First-principles data

1. NaNiO₂ (sodium nickelate) in C2/c: r2SCAN+U (remark: the magnetic order is undecided) maximum local moment m_max 1.02 μB, μ0M 0.30 T, lowest energy among non-FM spin configurations, referenced to FM 1 meV per magnetic atom; vs expt.: NaNiO2 (monoclinic Jahn-Teller distorted layered structure, C2/m): ordered moment = 1 μB (powder, for Ni, neutron diffraction)
2. CuNa₂O₂ in Immm: r²SCAN (remark: the magnetic order is undecided) maximum local moment m_max 0.46 μB, μ0M 0.12 T
3. LiOsWO6 in Pbcn: HSE06+D3 maximum local moment m_max 1.25 μB, μ0M 0.00 T
4. Fe₂NaF₅ in P2₁/m: PBE maximum local moment m_max 3.41 μB, μ0M 0.00 T, lowest energy among non-FM spin configurations, referenced to FM -10 meV per magnetic atom
5. TlCe₃ in Pm-3m: PBE maximum local moment m_max 0.99 μB, μ0M 0.36 T, absolute value of the spin polarization at EF 46 %, lowest energy among non-FM spin configurations, referenced to FM 19 meV per magnetic atom
6. GdBa₂KO₄ in P-42₁c: r2SCAN+rVV10 (remark: the magnetic order is undecided) maximum local moment m_max 6.80 μB, μ0M 0.49 T, lowest energy among non-FM spin configurations, referenced to FM 0.0 meV per magnetic atom
7. TlCrMo2O8 in Pnma: r2SCAN+U (remark: the magnetic order is undecided) maximum local moment m_max 2.36 μB, μ0M 0.00 T, lowest energy among non-FM spin configurations, referenced to FM -4 meV per magnetic atom
8. MoVCr₂O₈ in Cm: r2SCANh maximum local moment m_max 2.39 μB, μ0M 0.66 T, lowest energy among non-FM spin configurations, referenced to FM 2 meV per magnetic atom
9. RhTiGe in F-43m: r²SCAN maximum local moment m_max 0.54 μB, μ0M 0.21 T, absolute value of the spin polarization at EF 56 %, lowest energy among non-FM spin configurations, referenced to FM 17 meV per magnetic atom
10. Ti₃CoBa₄O₁₁ in I4mm: r²SCAN maximum local moment m_max 2.44 μB, μ0M 0.00 T, lowest energy among non-FM spin configurations, referenced to FM -10 meV per magnetic atom
11. CoTiVS4 in P-1: r²SCAN maximum local moment m_max 2.05 μB, μ0M 0.00 T, lowest energy among non-FM spin configurations, referenced to FM -68 meV per magnetic atom
12. GdSr₂KTe₄ in I4/mmm: r2SCAN+rVV10 maximum local moment m_max 7.03 μB, μ0M 0.00 T, lowest energy among non-FM spin configurations, referenced to FM -5 meV per magnetic atom
13. Li₄V₅O₂₀As₃ in Pm: r2SCAN+U (remark: the magnetic order is undecided) maximum local moment m_max 0.71 μB, μ0M 0.12 T, lowest energy among non-FM spin configurations, referenced to FM 0.0 meV per magnetic atom
14. CuNi3O4 in C2/m: r²SCAN maximum local moment m_max 1.57 μB, μ0M 0.00 T, lowest energy among non-FM spin configurations, referenced to FM -77 meV per magnetic atom
15. perovskite TiYO₃ in Pnma: r2SCAN+U+rVV10 maximum local moment m_max 0.68 μB, μ0M 0.20 T, lowest energy among non-FM spin configurations, referenced to FM 4 meV per magnetic atom; vs expt.: ordered moment = 0.77 μB (powder, for Ti, low temperature, neutron diffraction), saturation moment per atom = 0.168 μB (orthorhombic GdFeO3-type perovskite, single crystal, 5 K, SQUID magnetometry)
16. PtCo₇ in P-3m1: r²SCAN maximum local moment m_max 1.98 μB, μ0M 1.68 T, absolute value of the spin polarization at EF 63 %, lowest energy among non-FM spin configurations, referenced to FM 66 meV per magnetic atom
17. AlOs₂Mn₂ in I4/mmm: r²SCAN maximum local moment m_max 3.26 μB, μ0M 0.00 T, absolute value of the spin polarization at EF 0.0 %, lowest energy among non-FM spin configurations, referenced to FM -126.9 meV per magnetic atom
18. Fe₃MnSi₂ in P-3m1: r²SCAN maximum local moment m_max 3.24 μB, μ0M 1.60 T, absolute value of the spin polarization at EF 35 %, lowest energy among non-FM spin configurations, referenced to FM 34 meV per magnetic atom
19. MnNa₂F₄ in P-3: r²SCAN (remark: the magnetic order is undecided) maximum local moment m_max 4.21 μB, μ0M 0.21 T, lowest energy among non-FM spin configurations, referenced to FM -22 meV per magnetic atom
20. Sc₂Ni₃O₆ in C2/m: r2SCAN+U maximum local moment m_max 1.68 μB, μ0M 0.00 T, lowest energy among non-FM spin configurations, referenced to FM -2 meV per magnetic atom
21. CuCeGe in P6₃/mmc: PBE maximum local moment m_max 0.76 μB, μ0M 0.18 T, absolute value of the spin polarization at EF 92 %, lowest energy among non-FM spin configurations, referenced to FM 18 meV per magnetic atom; vs expt.: ordered moment = 1.11 μB (for Ce, 1.5 K, neutron powder diffraction), saturation moment per atom = 0.4 μB (powder, 4.2 K, magnetization to 35 T extrapolated to zero field)
22. Ca2FeGaO5 in Ima2: r2SCAN+rVV10 maximum local moment m_max 3.75 μB, μ0M 0.00 T, lowest energy among non-FM spin configurations, referenced to FM -228 meV per magnetic atom
23. Ir₃ScB₂ in P6/mmm: PBE maximum local moment m_max 0.23 μB, μ0M 0.05 T, absolute value of the spin polarization at EF 23 %, lowest energy among non-FM spin configurations, referenced to FM 8 meV per magnetic atom
24. TaTiMn₂O₆ in R3: r²SCAN maximum local moment m_max 4.08 μB, μ0M 0.00 T, lowest energy among non-FM spin configurations, referenced to FM -14 meV per magnetic atom